Relaxed structures from a DFT study of Nb on Mg's site in MgF2 (P42/mnm)

They can include metastable forms and reference structures, such as a clean host or a free molecule. Learned potentials proposed many of the starting structures, and made any amorphous part.

A periodic cell (F52Mg25Nb, charge -2, net moment 1 μB), relaxed in DD-RSH-CAM with forces of up to 0.19 eV/Å left:
78
Lattice="9.2388 0 -3.0447 0 4.6194 -9.1341 4.6194 9.2388 0" pbc="T T T"
Mg 7.043 6.947 -10.696
Mg 11.582 11.516 -10.663
F 10.225 8.402 -10.572
F 8.367 10.115 -10.633
F 10.188 12.92 -10.643
F 8.172 5.375 -10.313
Mg 4.626 4.649 -9.149
Mg 9.3 4.553 -9.067
Nb 0.297 5.029 -9.14
F 6.019 6.053 -9.105
F 3.254 7.856 -9.111
F 7.881 7.851 -9.124
Mg 4.626 9.205 -9.128
Mg 9.301 9.239 -9.118
F 6.068 10.614 -9.139
F 10.671 10.646 -9.112
F 12.524 12.35 -9.083
F 7.901 12.394 -9.14
F 10.688 5.971 -8.988
Mg 2.238 6.784 -7.69
F 5.558 3.701 -7.642
F 3.832 5.529 -7.568
F 8.376 5.511 -7.565
Mg 6.964 6.903 -7.63
F 5.585 8.332 -7.598
F 10.203 8.331 -7.595
F 3.769 10.129 -7.601
F 8.38 10.12 -7.604
F 12.979 10.091 -7.648
Mg 6.966 11.511 -7.619
Mg 11.586 11.528 -7.597
F 0.989 3.645 -7.501
F 3.229 3.189 -6.119
F 7.83 3.278 -6.106
Mg 4.638 4.607 -6.113
Mg 9.298 4.64 -6.078
F 6.094 5.992 -6.078
F 10.71 6.019 -6.093
F 3.26 7.787 -6.09
F 7.879 7.831 -6.11
Mg 4.646 9.199 -6.106
Mg 9.306 9.223 -6.092
F 6.091 10.595 -6.087
F 10.661 10.647 -6.121
F 12.919 10.212 -4.852
F 5.369 3.572 -4.702
Mg 2.4 2.3 -4.565
Mg 6.975 2.401 -4.553
F 10.141 3.728 -4.611
F 8.43 5.586 -4.603
Mg 2.398 6.909 -4.562
Mg 6.995 6.914 -4.575
F 5.57 8.294 -4.612
F 10.199 8.303 -4.588
F 8.425 10.117 -4.584
F 0.951 3.676 -4.521
F 3.796 5.496 -4.546
Mg 11.604 6.863 -4.548
F 7.178 3.864 -3.216
F 6.094 10.575 -3.194
F 6.134 1.402 -3.073
F 6.028 6.085 -3.068
F 3.272 7.798 -3.052
F 7.913 7.813 -3.062
Mg 4.686 9.203 -3.089
Mg 9.349 9.214 -3.061
F 3.263 3.173 -3.027
Mg 9.168 4.429 -3.033
Mg 4.765 4.521 -3.047
F 10.651 5.956 -3.039
F 12.418 7.743 -3.049
F 8.659 2.365 -2.808
F 3.864 0.894 -1.606
F 5.602 8.257 -1.61
F 3.793 5.492 -1.549
Mg 6.988 6.898 -1.539
Mg 2.264 2.16 -1.45
F 5.519 3.646 -1.431

A periodic cell (F52Mg25Nb, charge -2, net moment 3 μB), relaxed in DD-RSH-CAM with forces of up to 0.12 eV/Å left:
78
Lattice="9.2388 0 -3.0447 0 4.6194 -9.1341 4.6194 9.2388 0" pbc="T T T"
F 8.667 6.95 -11.492
Mg 11.595 11.523 -10.675
Mg 7.002 6.805 -10.585
F 10.334 8.472 -10.559
F 8.347 10.067 -10.647
F 10.171 12.917 -10.636
F 7.918 5.175 -10.166
F 7.881 12.396 -9.151
Mg 9.26 4.539 -9.06
Mg 4.593 4.643 -9.143
F 10.644 6.005 -9.06
F 7.865 7.824 -9.061
F 3.343 7.864 -9.149
Mg 4.693 9.212 -9.148
Mg 9.285 9.219 -9.13
F 6.081 10.619 -9.133
F 10.641 10.656 -9.121
F 12.58 12.233 -9.074
F 5.913 6.112 -9.04
Mg 2.294 6.866 -7.699
F 5.541 3.702 -7.646
Mg 6.956 6.906 -7.59
F 10.192 8.335 -7.596
F 5.595 8.352 -7.587
F 3.779 10.117 -7.627
F 8.369 10.13 -7.611
F 12.959 10.053 -7.634
Mg 6.957 11.533 -7.613
Mg 11.569 11.506 -7.626
F 1.002 3.705 -7.496
F 3.791 5.512 -7.549
F 8.371 5.524 -7.543
F 7.814 3.264 -6.191
F 3.23 3.187 -6.107
Mg 4.636 4.608 -6.106
Mg 9.28 4.639 -6.068
F 6.088 5.985 -6.061
F 10.736 6.003 -6.115
F 3.274 7.781 -6.099
F 7.848 7.865 -6.102
Mg 4.644 9.213 -6.106
Mg 9.277 9.223 -6.099
F 6.076 10.614 -6.084
F 10.647 10.643 -6.126
F 8.342 1.054 -4.819
F 5.341 3.584 -4.659
F 8.52 5.716 -4.656
Mg 2.381 2.3 -4.559
Mg 6.922 2.391 -4.632
F 10.15 3.722 -4.615
F 3.767 5.51 -4.562
Mg 2.366 6.912 -4.584
Mg 7.011 6.91 -4.566
Mg 11.589 6.863 -4.555
F 5.57 8.287 -4.607
F 10.187 8.313 -4.602
F 8.417 10.13 -4.581
F 0.959 3.693 -4.522
F 7.469 3.826 -3.564
F 6.09 10.571 -3.172
F 6.135 1.41 -3.085
Mg 4.701 4.552 -3.057
F 6.062 6.015 -3.082
F 3.25 7.809 -3.056
F 12.405 7.766 -3.07
Mg 4.677 9.197 -3.087
Mg 9.356 9.209 -3.064
F 3.245 3.185 -3.018
Mg 9.215 4.405 -3.025
F 10.669 5.96 -3.044
F 7.899 7.824 -3.046
F 3.883 0.909 -1.618
F 3.807 5.492 -1.551
Mg 6.986 6.877 -1.55
F 5.563 8.195 -1.641
Mg 2.323 2.2 -1.461
F 5.628 3.685 -1.529
Nb 0.331 0.457 -0.05

A periodic cell (F52Mg25Nb, charge -3, net moment 2 μB), relaxed in DD-RSH-CAM with forces of up to 0.15 eV/Å left:
78
Lattice="9.2388 0 -3.0447 0 4.6194 -9.1341 4.6194 9.2388 0" pbc="T T T"
F 8.351 10.05 -10.657
Mg 11.577 11.504 -10.66
F 10.18 12.919 -10.62
Mg 6.885 6.779 -10.527
F 10.24 8.356 -10.511
F 8.193 5.385 -10.342
Mg 4.554 4.602 -9.104
Nb 0.321 4.855 -9.103
F 3.292 7.816 -9.139
Mg 4.617 9.181 -9.13
Mg 9.249 9.185 -9.109
F 6.067 10.575 -9.125
F 10.632 10.608 -9.141
F 7.887 12.339 -9.13
F 12.469 12.337 -9.11
Mg 9.282 4.551 -9.025
F 5.973 5.997 -9.014
F 7.821 7.81 -9.043
F 10.665 5.968 -8.908
Mg 2.141 6.648 -7.665
F 12.943 10.023 -7.674
F 5.538 3.659 -7.62
Mg 6.951 6.911 -7.557
F 5.531 8.293 -7.617
F 10.174 8.329 -7.565
F 3.762 10.106 -7.594
F 8.389 10.146 -7.626
Mg 6.957 11.483 -7.586
Mg 11.549 11.452 -7.639
F 3.839 5.472 -7.492
F 8.333 5.507 -7.55
F 5.561 12.747 -7.348
F 7.919 3.109 -6.325
F 7.714 8.051 -6.177
F 3.283 3.149 -6.072
Mg 4.705 4.559 -6.055
F 10.854 5.948 -6.136
F 3.267 7.759 -6.068
Mg 4.645 9.153 -6.098
Mg 9.281 9.253 -6.071
F 6.099 10.541 -6.067
F 10.626 10.666 -6.115
Mg 9.191 4.674 -5.963
F 6.133 5.977 -6.036
F 8.776 6.291 -4.946
F 12.895 10.202 -4.784
F 10.303 3.815 -4.615
F 3.834 5.49 -4.551
Mg 11.532 6.859 -4.557
Mg 7.051 6.959 -4.567
F 5.548 8.254 -4.583
F 10.229 8.376 -4.573
F 8.396 10.121 -4.554
Mg 2.358 2.309 -4.548
Mg 7.134 2.49 -4.521
F 5.5 3.616 -4.548
F 0.952 3.687 -4.503
Mg 2.411 6.915 -4.549
F 7.911 4.299 -4.359
F 6.057 10.568 -3.218
F 6.128 5.943 -3.083
F 12.402 7.715 -3.051
Mg 4.657 9.22 -3.064
F 6.082 1.401 -3.041
F 3.271 3.158 -3.045
Mg 9.307 4.342 -2.992
Mg 4.648 4.55 -3.024
F 10.649 5.926 -2.996
F 3.25 7.815 -3.037
F 7.905 7.835 -3.002
Mg 9.337 9.234 -3.046
F 8.027 2.885 -2.648
F 5.588 8.16 -1.74
F 3.879 0.896 -1.564
F 5.578 3.674 -1.504
F 3.796 5.504 -1.521
Mg 6.979 6.852 -1.544
Mg 2.187 2.11 -1.409
